Calculated properties

r2SCAN+rVV10 predicts that CuPt-ordered In0.5Ga0.5As (R3m, No. 160) has a maximum eigenvalue of the hole effective-mass tensor of 1.00 mₑ, an energy separation to the next band at the valence band maximum of 0.00 eV, a minimum energy separation to the next conduction band for states near the CBM of 1.20 eV, a minimum splitting between the top two valence bands near the VBM of 0.00 eV, an average effective mass of the heavier carrier of 0.34 mₑ and a contrast between electron and hole directions of 2.2. PBEsol, Reuss's bound at 300 K gives B31 nickel monosilicide a BR (300 K, PBEsol) of 174 GPa. Experimentally, it has a bulk modulus of 165 GPa (powder, 300 K, synchrotron X-ray diffraction in a diamond anvil cell). DFT-r2SCAN predicts that KNi2As2 (I4/mmm) has a heat of formation of -0.44 eV atom⁻¹. DFT-r2SCAN gives TlIO3 (R3m) a mean atomic volume of 18.6 Å³/atom. DFT-PBEsol gives terbium scandium sulfide (TbSc4S5) (I4/m, No. 87) a heat of formation of -2.01 eV atom⁻¹. DFT-r2SCAN gives zirconium beryllium carbide (ZrBeC) (P-6m2, No. 187) a magnetic moment of 0.00 μB per atom. DFT-r2SCAN gives Ag3Tl7 intermetallic (P63mc, No. 186) a volumetric mass density of 11.15 g/cm3, a decomposition energy ΔEd (compound minus competing phases) of 85 meV per atom, a cohesion energy of 2.23 eV atom⁻¹ and a density of states at the Fermi level of 0.41 per eV per atom. DFT-r2SCAN gives strontium calcium lanthanum hydride (SrCaLaH7) (P3m1, No. 156) a volumetric mass density of 3.39 g/cm3, a decomposition energy ΔEd (compound minus competing phases) of 22 meV per atom and a cohesion energy of 3.07 eV atom⁻¹. DFT-HSE06 gives In2AsSeBr (Cmc21, No. 36) a theoretical minimum vertical gap between the valence and conduction bands of 1.78 eV, a volumetric mass density of 4.57 g/cm3 and a decomposition energy ΔEd (compound minus competing phases) of 21 meV per atom. DFT-r2SCAN predicts that yttrium magnesium hydride (Y3MgH8) (Pm-3m, No. 221) has a magnetic moment of 0.07 μB per atom. r2SCAN+rVV10 predicts that Os2B3 (P63/mmc) has a heat of formation of -0.27 eV atom⁻¹. DFT-r2SCAN gives lithium cesium tungstate (Cc, No. 9) a magnetic moment of 0.00 μB per atom. r2SCAN+rVV10 gives mercury aluminum sulfide (HgAlS2) (P21/c, No. 14) a theoretical E_gap of 2.34 eV. DFT-r2SCAN predicts that BaZnPb (P63/mmc) has a negative of the ratio of the real to the imaginary part of the permittivity at 532 nm of 0.00, a R(532 nm) of 38 %, a visible light transmission (VLT) at 10 nm film thickness of 39 % and a variation of reflectance R with polarisation at 532 nm of 12 points. r2SCAN with independent particles and HSE06's gap gives Rb2KTaOS3 (Cm, No. 8) (gap: HSE06, wavelength: 1064, thickness: 500) an IPA optical dielectric constant of 3.89. r2SCAN+rVV10 gives titanium molybdenum nickel boride (TiMo2NiB3) (Cmcm, No. 63) a volumetric mass density of 7.73 g/cm3, a decomposition energy ΔEd (compound minus competing phases) of 25 meV per atom, a cohesion energy of 6.49 eV atom⁻¹ and a density of states at the Fermi level of 0.46 per eV per atom. r2SCAN+rVV10 predicts that Na3TeCl (Pm-3m) has a heat of formation of -1.39 eV atom⁻¹. optB86b-vdW predicts that sodium mercury phosphide (Na4HgP2) (R-3m, No. 166) has a mean atomic volume of 26.1 Å³/atom. Experiment gives it a volume of 26.32 Å³/atom (diffraction). rev-vdW-DF2 predicts that CaCu2O3 (Pmmn) has a magnetic moment of 0.00 μB per atom. DFT-r2SCAN predicts that Y2CoRhB4 (P21/m) has a magnetic moment of 0.00 μB per atom. DFT-r2SCAN gives MgTi2CN2 (P63/mmc, No. 194) a volumetric mass density of 4.43 g/cm3, a decomposition energy ΔEd (compound minus competing phases) of 89 meV per atom, a cohesion energy of 6.00 eV atom⁻¹ and a density of states at the Fermi level of 0.11 per eV per atom. r2SCAN+rVV10 predicts that sodium lithium rhodium hydride (Na2LiRhH6) (P-3m1, No. 164) has a theoretical E_gap of 3.21 eV. DFT-PBEsol predicts that osmium beryllium silicide (Os2Be3Si) (C2, No. 5) has a heat of formation of -0.27 eV atom⁻¹. r2SCAN+rVV10 predicts that Pb4SeBr6 (Cm) has a heat of formation of -0.96 eV atom⁻¹.